Calculated properties

BaAl2Si2 (space group I4/mmm); PBEsol; atomic volume 21.2 Å^3/atom; vs observed: BaAl2Si2 (Pnma): volume 23.12 Å³/atom (10 K, diffraction)